We ran HSE06 on CsLuHfO4 (space group P-1, no. 2) and found that its calculated VBM–CBM gap is 5.23 eV.
We ran r²SCAN on La3Al (space group Pnma, no. 62) and found that its calculated VBM–CBM gap is 0.00 eV. As measured, La3Al (P63/mmc) has a band gap of 0 eV (a metal, no gap).